{"compound": "MgZrS2", "space_group": "P63/mmc, no. 194", "system": "with the lattice vectors of MgZrSe2", "method": "MACE-MPA-0+D3(BJ) (machine-learned potential)", "c44 [GPa]": 26.03, "Poisson's ratio (Voigt–Reuss–Hill average)": 0.223, "polycrystalline longitudinal elastic wave velocity v_l [km/s]": 4.853, "S-wave velocity of the polycrystalline material [km/s]": 2.898, "Debye temperature from elastic wave velocities [K]": 353.0}
{"compound": "tantalum diarsenide", "space_group": "C2/m, no. 12", "method": "PBEsol", "atomic volume [A^3/atom]": 17.7}
{"compound": "MgCdHg4S6", "space_group": "Cm", "system": "-1.6% uniaxial strain along [100]", "method": "PET-OMat-S (machine-learned potential)", "elastic strain energy [meV/atom]": 0.955, "uniaxial stress (tension positive) [GPa]": -0.721}
{"compound": "CH6F6N3As", "space_group": "R-3m, no. 166", "method": "LDA", "remark": "doubtful", "m_h* (harmonic average over directions) [mₑ]": 6.118}
{"compound": "In3Ga5P5As3", "space_group": "Pmm2", "method": "HSE06", "theoretical lowest direct bandgap [eV]": 1.400, "median energy of optical transitions [eV]": 4.917}
{"compound": "CH7Al3O", "space_group": "P-1, no. 2", "method": "rVV10", "theoretical density [g/cm³]": 1.157, "nearest-neighbor distance averaged over all atoms [Å]": 1.527, "a [Å]": 6.330, "length of lattice vector b [Å]": 6.811, "unit-cell parameter c [Å]": 8.620, "mean radius of the first coordination shell around the aluminum site [Å]": 1.644}
{"compound": "copper chromium disulfide", "space_group": "R3m, no. 160", "method": "PBEsol", "atomic volume [A^3/atom]": 17.7, "lab value": "volume = 16.35 Å³/atom (300 K, diffraction)"}
{"compound": "CdGeCl4", "space_group": "C2/m, no. 12", "method": "LDA", "electron effective mass m* [mₑ]": 0.62}
{"compound": "NiSe2", "space_group": "P-3m1", "method": "LDA", "remark": "doubtful: it includes the strain energy of another functional's geometry", "E_f [eV/atom]": -0.26, "lab value": "NiSe2 (Pa-3): formation enthalpy = -108.9 kJ/mol (298 K, quoted from Gmelin's Handbook of Inorganic Chemistry)"}
{"compound": "Pb2FeMoO6", "space_group": "I4/m, no. 87", "method": "PBEsol+DMFT", "largest lasting magnetic moment of any d shell in the paramagnetic regime [μB]": 4.721, "largest instantaneous d-shell magnetic moment [μB]": 4.749}
{"compound": "In4NAsSb2", "space_group": "P3m1, no. 156", "method": "PET-OMat-S (machine-learned potential)", "c44 [GPa]": 13.45, "Poisson's ratio (Voigt–Reuss–Hill average)": 0.401, "empirical Vickers hardness estimate [GPa]": 1.361}
{"compound": "Cs2LiCrBr6", "space_group": "P-3m1, no. 164", "system": "UUD spin structure", "method": "PBEsol", "maximum spin magnetic moment on a single atom [μB]": 2.881, "magnetic energy difference ΔE vs. the FM-start calculation [meV per Cr atom]": -0.858}
{"compound": "MnFe4Pd4Ni", "space_group": "P4mm", "method": "PBEsol", "atomic volume [A^3/atom]": 12.9}
{"compound": "CdMnSe2", "space_group": "Cm, no. 8", "system": "(001) in-plane biaxial strain of -1.6%", "method": "r2SCAN", "theoretical band gap [eV]": 1.45}
{"compound": "molybdenum hexafluoride", "space_group": "R-3, no. 148", "system": "with the lattice vectors of ReF6", "method": "r2SCAN", "theoretical band gap [eV]": 4.59}
{"compound": "Zr6CrSb2", "space_group": "P-62m, no. 189", "method": "HISS", "theoretical band gap [eV]": 0.00}
{"compound": "In2Pt", "space_group": "I4/mcm, no. 140", "system": "with the lattice vectors of In2Cu", "method": "r2SCAN", "nearest-neighbor distance averaged over all atoms [Å]": 2.783, "Pt-site bond length averaged over the 10 nearest neighbours [Å]": 2.802}
{"compound": "Ta2VMo5", "space_group": "I4/mmm", "method": "PBEsol", "N(E) within ~0.2 eV of E_F [states/eV per atom]": 0.532, "G_H [GPa]": 104.0, "Young's modulus (Voigt–Reuss–Hill average) [GPa]": 274.6, "c11 [GPa]": 381.6, "c12 [GPa]": 218.4, "c13 [GPa]": 162.1}
{"compound": "TaV2Ge2", "space_group": "P4/mbm, no. 127", "system": "-1% [100] uniaxial strain", "method": "LDA", "N(E) within ~0.2 eV of E_F [states/eV per atom]": 0.801, "elastic strain energy [meV/atom]": -1.130, "uniaxial stress (tension positive) [GPa]": 0.062}
{"compound": "Mn2RuZnC", "space_group": "P4/mmm", "method": "PET-OMat-S (machine-learned potential)", "remark": "not the ground state", "E_f [eV/atom]": -0.05}
{"compound": "SrNbF6", "space_group": "Fm-3m", "method": "PBEsol+DMFT", "largest lasting magnetic moment of any d shell in the paramagnetic regime [μB]": 0.917, "largest instantaneous d-shell magnetic moment [μB]": 1.316}
{"compound": "Hg3ZnSe2Te2", "space_group": "R3m, no. 160", "system": "with the lattice vectors of Cd3ZnSe2Te2", "method": "HSE06", "theoretical band gap [eV]": 0.00}
{"compound": "HfZr2Pd4As4", "space_group": "Pm, no. 6", "system": "+1.5% [001] uniaxial strain", "method": "HSE06", "theoretical band gap [eV]": 0.00}
{"compound": "Ba2SeH2", "space_group": "I4/mmm", "method": "PBEsol", "electron effective mass m* [mₑ]": 0.45}